Computed values

Q: What does HSE06+D3 give for O1-nickel dioxide (+3% strain along [0001], no Poisson relaxation)?
A: The calculated lowest direct bandgap is 2.936 eV.

Q: What does HSEsol give for hafnium tungstate (P-3m1)?
A: The calculated lowest direct bandgap is 5.068 eV.

Task: estimate the HSE12 result for BaAg2GeS3Se (P21) (-1% biaxial strain in the (100) plane).
Answer: calculated lowest direct bandgap 1.923 eV

Q: What does LDA give for iron trigallide (P4_2/mnm) (ε_[100] = +1.5%, uniaxial)?
A: The calculated lowest direct bandgap is 0.674 eV.

Q: What does HSE06+D3(BJ) give for BrHISc (P3m1)?
A: The calculated lowest direct bandgap is 3.172 eV.

Q: What does HSE12s give for cubic antiperovskite Ca3GeO (ε_biax = +1% in the (001) plane)?
A: The calculated lowest direct bandgap is 0.421 eV.
In experiments on Ca3GeO (Imma), the optical gap is 0.8 eV (from a Tauc plot for a direct gap, at room temperature, by diffuse reflectance, on a pressed powder).

Q: What does HSE06+D3 give for C10H10Br2O2 (Cc) (external pressure of 2 GPa)?
A: The calculated lowest direct bandgap is 2.595 eV and the hole effective mass (harmonic mean over directions) is 1.998 m₀.

Q: What does HSE06 give for Li2CaPbCl6 (R3) (+3% uniaxial strain along [0001], other dimensions held)?
A: The calculated lowest direct bandgap is 5.428 eV, the strain-induced change in total energy is 2.042 meV per atom and the σ (uniaxial, tension positive) is 0.676 GPa.

Task: estimate the GGA-PBEsol result for SrPtH4 (Immm) (+2.25% shear strain between [001] and [100]).
Answer: calculated lowest direct bandgap 1.826 eV

Task: estimate the HSE06+D3(BJ) result for BiPTeZn (R-3m).
Answer: calculated lowest direct bandgap 0.987 eV

Task: estimate the B3PW91 result for ordered Si0.375Ge0.625 (R3m) (ε_biax = +1.5% in the (0001) plane).
Answer: calculated lowest direct bandgap 1.264 eV

Task: estimate the HSE06+D3(BJ) result for SSeTi (Cm).
Answer: calculated lowest direct bandgap 0.636 eV

Task: estimate the BEEF-vdW result for Mg3S4SeSr3Te (C2).
Answer: calculated lowest direct bandgap 2.261 eV

Q: What does GW (G0W0@r2SCAN) give for Al2Se3 (Pna21) (at 3 GPa)?
A: The calculated lowest direct bandgap is 1.916 eV.
Experimentally, Al2Se3 (wurtzite, P63mc) at ambient pressure has a band gap of 3.1 eV (298 K).

Task: estimate the HSE06+D3(BJ) result for MgO3Sn2 (Pmn2_1).
Answer: calculated lowest direct bandgap 1.913 eV

Task: estimate the SCAN result for rhombohedral boron nitride.
Answer: calculated lowest direct bandgap 5.294 eV
Measurements on BN (hexagonal (layered), P63/mmc) find a smallest direct gap of 6.42 eV (film, 300 K, photocurrent excitation spectroscopy).

Q: What does TASK give for Bi2Se3 (P31c) (-1% biaxial strain in the (10-10) plane)?
A: The calculated lowest direct bandgap is 1.470 eV.
Measurements on unstrained Bi2Se3 (rhombohedral alpha, R-3m) find a band gap of 0.35 eV.

Q: What does revM06 give for Ag2GeMgS4 (I-42m)?
A: The calculated lowest direct bandgap is 3.587 eV.

Q: What does HSE12 give for Ti2Sn2S5Se3 (P3m1) (at 2 GPa)?
A: The calculated lowest direct bandgap is 1.196 eV.

Task: estimate the DD-r2SCANH result for Al2As3B (Imm2) (+2.25% [001]/[100] shear strain).
Answer: calculated lowest direct bandgap 1.812 eV

Task: estimate the DD-PBE0 result for C22H32Se4 (P-1).
Answer: calculated lowest direct bandgap 3.691 eV

Task: estimate the AM05 result for AlCl6Cs2Tl (Fm-3m) ((111)-plane biaxial strain: +1.5%, cell clamped out of plane).
Answer: calculated lowest direct bandgap 4.015 eV

Task: estimate the B1WC result for Al2GeS (I-42d) (external pressure of 4 GPa).
Answer: calculated lowest direct bandgap 2.211 eV and median ħω of optical transitions 4.872 eV

Task: estimate the HSE06+D3(BJ) result for Br (Cmce).
Answer: calculated lowest direct bandgap 2.615 eV

Task: estimate the GW (G0W0@r2SCAN) result for Al6OS2Se6 (Imm2).
Answer: calculated lowest direct bandgap 4.519 eV

Q: What does SCAN give for AlAsSSe3 (P1) (on the lattice of AlPSSe3)?
A: The calculated lowest direct bandgap is 1.425 eV.

Q: What does HSE06 give for InScSe3 (P2/m)?
A: The calculated lowest direct bandgap is 0.917 eV and the hole effective mass (harmonic mean over directions) is 0.839 m₀.

Q: What does TPSSh give for GeAsSe (Pnna) (+4.5% uniaxial strain along [100], other dimensions held)?
A: The calculated lowest direct bandgap is 2.115 eV.

Q: What does LDA give for GeO8Zr3 (I-42m) (external pressure of 1.5 GPa)?
A: The calculated lowest direct bandgap is 4.208 eV.

Task: estimate the rev-vdW-DF2 result for C20H16Br2 (P-1) (external pressure of 6 GPa).
Answer: calculated lowest direct bandgap 3.067 eV

Task: estimate the GW (G0W0@HSE06) result for Br2INbO (C2).
Answer: calculated lowest direct bandgap 2.796 eV

Task: estimate the GW (G0W0@r2SCAN) result for AuKSe2 (P4/mbm).
Answer: calculated lowest direct bandgap 2.276 eV